Calculated properties

formula  space group  case  theory  result  measured
Ga3PAs2  Imm2  -  PET-MAD-S 1.6 (machine-learned potential)  shear modulus (VRH average) 42.86 GPa; E_VRH 106.0 GPa  -
rock-salt LiCl  Fm-3m  -  GGA-PBE  shear modulus (VRH average) 20.44 GPa; E_VRH 50.53 GPa; elastic constant C11 52.22 GPa; elastic constant C12 21.74 GPa; elastic constant C44 24.88 GPa  shear modulus = 20.04 GPa (rock salt, 300 K, Hill average of measured single-crystal constants, ultrasonic pulse), Young's modulus = 47.97 GPa (NaCl structure, polycrystal, 298 K, Voigt-Reuss-Hill average of single-crystal constants, from single-crystal elastic constants), C11 = 49.4 GPa (single crystal, 300 K), C12 = 22.8 GPa (rock-salt, single crystal, 298 K), C44 = 24.6 GPa (single crystal, 300 K)
GaAlAs2  P-4m2  -  GFN1-xTB (tight binding)  shear modulus (VRH average) 28.42 GPa; E_VRH 74.02 GPa  -
PtRu5  Pmmm  -  PET-OMat-S (machine-learned potential)  shear modulus (VRH average) 170.0 GPa; E_VRH 425.2 GPa  -
Sr2NbSnO6  P4/m  -  MACE-MPA-0 (machine-learned potential)  shear modulus (VRH average) 70.23 GPa; E_VRH 177.4 GPa; elastic constant C11 198.6 GPa; elastic constant C12 81.53 GPa; elastic constant C13 78.61 GPa; elastic constant C33 254.6 GPa  -
LuTaO4  C2  -  MACE-MPA-0 (machine-learned potential)  shear modulus (VRH average) 59.90 GPa; E_VRH 157.5 GPa; maximum zone-centre phonon frequency ω_max of the modelled cell 809.6 1/cm; energy difference ΔE with respect to the P2/c ordered configuration 61.15 meV/atom; Voigt-Reuss-Hill Poisson ratio ν_VRH 0.315; longitudinal wave velocity of the polycrystalline aggregate 4.931 km s⁻¹  -
KF  Fm-3m  -  LDA  shear modulus (VRH average) 21.38 GPa; E_VRH 55.37 GPa; elastic constant C11 99.73 GPa; elastic constant C12 17.58 GPa; elastic constant C44 13.37 GPa; Voigt-Reuss-Hill Poisson ratio ν_VRH 0.295  shear modulus = 16 GPa, Young's modulus = 41 GPa, C11 = 64.9 GPa (single crystal, 300 K), C12 = 14.27 GPa (B1, single crystal, 298 K, adiabatic), C44 = 12.5 GPa (cubic, single crystal, 298 K), Poisson's ratio = 0.274 (298 K)
HfZrW2S8  C2/m  -  PET-OMAD-S (machine-learned potential)  shear modulus (VRH average) 32.38 GPa; E_VRH 82.03 GPa; Voigt-Reuss-Hill Poisson ratio ν_VRH 0.267; longitudinal wave velocity of the polycrystalline aggregate 3.955 km s⁻¹; speed of sound (shear waves, polycrystal) 2.231 km s⁻¹; Debye temperature (elastic) 276.8 K  -
Ga4Te3Se  P-6m2  -  PBE+D3(BJ)  shear modulus (VRH average) 17.10 GPa; E_VRH 42.46 GPa; maximum zone-centre phonon frequency ω_max of the modelled cell 286.4 1/cm; energy difference ΔE with respect to the P3m1 ordered configuration -0.082 meV/atom; Voigt-Reuss-Hill Poisson ratio ν_VRH 0.242  -
RbCdF3  Pm-3m  on the lattice of RbMnF3  SevenNet-0 (machine-learned potential)  shear modulus (VRH average) 26.72 GPa; E_VRH 73.63 GPa; elastic constant C11 185.4 GPa; elastic constant C12 57.58 GPa; elastic constant C44 13.53 GPa; maximum zone-centre phonon frequency ω_max of the modelled cell 578.4 1/cm  unstrained RbCdF3 (Pm-3m): C11 = 109.6 GPa, C12 = 37.3 GPa, C44 = 20.4 GPa; unstrained RbCdF3 (cubic perovskite, Pm-3m): shear modulus = 25.7 GPa (298 K, Hill average of single-crystal elastic constants, ultrasonic pulse)
PbB2SiO6  R-3  -  MACE-MPA-0 (machine-learned potential)  shear modulus (VRH average) 65.71 GPa; E_VRH 170.9 GPa; elastic constant C11 331.8 GPa; elastic constant C12 83.66 GPa; elastic constant C13 99.52 GPa; elastic constant C33 147.6 GPa  -
BiSc2F9  Cmmm  -  GGA-PBEsol  shear modulus (VRH average) 32.10 GPa; E_VRH 85.41 GPa; Voigt-Reuss-Hill Poisson ratio ν_VRH 0.331; longitudinal wave velocity of the polycrystalline aggregate 6.012 km s⁻¹; speed of sound (shear waves, polycrystal) 3.025 km s⁻¹  -
CsRbSnF6  P-3m1  P-3m1 atomic arrangement with 100% mixed pairs  LDA  shear modulus (VRH average) 17.00 GPa; E_VRH 43.85 GPa; energy difference ΔE with respect to the P3m1 ordered configuration 0.076 meV/atom  -
Ga5BAs6  P3m1  -  GFN1-xTB (tight binding)  shear modulus (VRH average) 28.70 GPa; E_VRH 75.13 GPa; elastic constant C11 102.3 GPa; elastic constant C12 54.57 GPa; elastic constant C13 36.43 GPa; elastic constant C33 130.6 GPa  -
Mg2LaTaO6  R-3  -  MACE-MPA-0+D3(BJ) (machine-learned potential)  shear modulus (VRH average) 77.04 GPa; E_VRH 197.6 GPa; elastic constant C11 272.1 GPa; elastic constant C12 115.0 GPa; elastic constant C13 85.11 GPa; elastic constant C33 250.6 GPa  -
InGa4AlN6  R3  -  PET-OMat-S+D3(BJ) (machine-learned potential)  shear modulus (VRH average) 100.0 GPa; E_VRH 250.5 GPa; elastic constant C11 314.8 GPa; elastic constant C12 113.3 GPa; elastic constant C13 82.64 GPa; elastic constant C33 330.3 GPa  -
RbSrInP2  P-4m2  -  PET-MAD-S 1.6 (machine-learned potential)  shear modulus (VRH average) 8.78 GPa; E_VRH 23.03 GPa; elastic constant C11 39.86 GPa; elastic constant C12 21.95 GPa; elastic constant C13 8.31 GPa; elastic constant C33 31.46 GPa  -
Fe3Co2  C2/m  -  PET-OMat-S (machine-learned potential)  shear modulus (VRH average) 88.91 GPa; E_VRH 228.1 GPa  -
MgCu2SiS4  Pmn21  -  GGA-PBE  shear modulus (VRH average) 29.02 GPa; E_VRH 76.84 GPa; Voigt-Reuss-Hill Poisson ratio ν_VRH 0.324; longitudinal wave velocity of the polycrystalline aggregate 5.766 km s⁻¹; speed of sound (shear waves, polycrystal) 2.943 km s⁻¹  -
NaLaHf2O6  P4/mmm  at 12 GPa  GGA-PBE  shear modulus (VRH average) 87.40 GPa; E_VRH 231.3 GPa; elastic constant C12 95.62 GPa; elastic constant C13 135.9 GPa; elastic constant C44 55.35 GPa  -
Mn2CoNi  Pmmm  -  MEAM (force field)  shear modulus (VRH average) 61.76 GPa; E_VRH 165.5 GPa  -
PtHgIn  P3m1  P3m1 order with 67% unlike pairs  PET-MAD-S 1.6 (machine-learned potential)  shear modulus (VRH average) 13.82 GPa; E_VRH 39.51 GPa; elastic constant C11 109.9 GPa; elastic constant C12 82.59 GPa; elastic constant C13 85.52 GPa; elastic constant C33 114.1 GPa  -
InScSe3  P6_3/mmc  -  GGA-PBE  shear modulus (VRH average) 13.36 GPa; E_VRH 37.06 GPa; elastic constant C11 74.24 GPa; elastic constant C12 65.79 GPa; elastic constant C13 25.99 GPa; elastic constant C33 106.0 GPa  -
Bi2PbSnO6  R-3  -  SevenNet-l3i5 (machine-learned potential)  shear modulus (VRH average) 28.98 GPa; E_VRH 75.25 GPa; elastic constant C11 115.4 GPa; elastic constant C12 66.83 GPa; elastic constant C13 27.50 GPa; elastic constant C33 97.34 GPa  -
PbSiGe2  P-4m2  -  MACE-MPA-0 (machine-learned potential)  shear modulus (VRH average) 17.11 GPa; E_VRH 45.53 GPa; elastic constant C11 69.62 GPa; elastic constant C12 25.46 GPa; elastic constant C13 37.64 GPa; elastic constant C33 62.45 GPa  -
HfSiC2  P3m1  -  PET-OMat-S (machine-learned potential)  shear modulus (VRH average) 48.03 GPa; E_VRH 131.1 GPa; elastic constant C11 282.1 GPa; elastic constant C12 88.90 GPa; elastic constant C13 99.82 GPa; elastic constant C33 320.0 GPa  -
Cs2Cd2Br3F3  R-3m  -  SevenNet-0 (machine-learned potential)  shear modulus (VRH average) 14.58 GPa; E_VRH 38.35 GPa; elastic constant C11 58.17 GPa; elastic constant C12 26.87 GPa; elastic constant C13 23.03 GPa; elastic constant C33 51.08 GPa  -
Zn3SSeTe  P3m1  -  GGA-PBEsol  shear modulus (VRH average) 27.85 GPa; E_VRH 72.63 GPa; elastic constant C11 100.8 GPa; elastic constant C12 45.07 GPa; elastic constant C13 36.39 GPa  -
Sc2GaN3  I4/mmm  -  GGA-PBEsol  shear modulus (VRH average) 144.6 GPa; E_VRH 352.8 GPa; elastic constant C11 418.0 GPa; elastic constant C12 69.52 GPa; elastic constant C13 137.3 GPa  -
PbGe5  P3m1  -  MACE-MPA-0 (machine-learned potential)  shear modulus (VRH average) 25.06 GPa; E_VRH 65.44 GPa; elastic constant C11 93.51 GPa; elastic constant C12 38.30 GPa; elastic constant C13 35.13 GPa; elastic constant C33 101.8 GPa  -
Ga2AlBi3  P-3m1  -  PET-OMAD-S (machine-learned potential)  shear modulus (VRH average) 4.12 GPa; E_VRH 12.00 GPa; elastic constant C11 46.65 GPa; elastic constant C12 45.56 GPa; elastic constant C13 40.36 GPa; elastic constant C33 82.57 GPa  -
Sr2BN2Cl  R-3m  -  GGA-PBEsol  shear modulus (VRH average) 17.36 GPa; E_VRH 46.81 GPa; elastic constant C11 86.59 GPa; elastic constant C12 41.32 GPa; elastic constant C13 33.09 GPa  -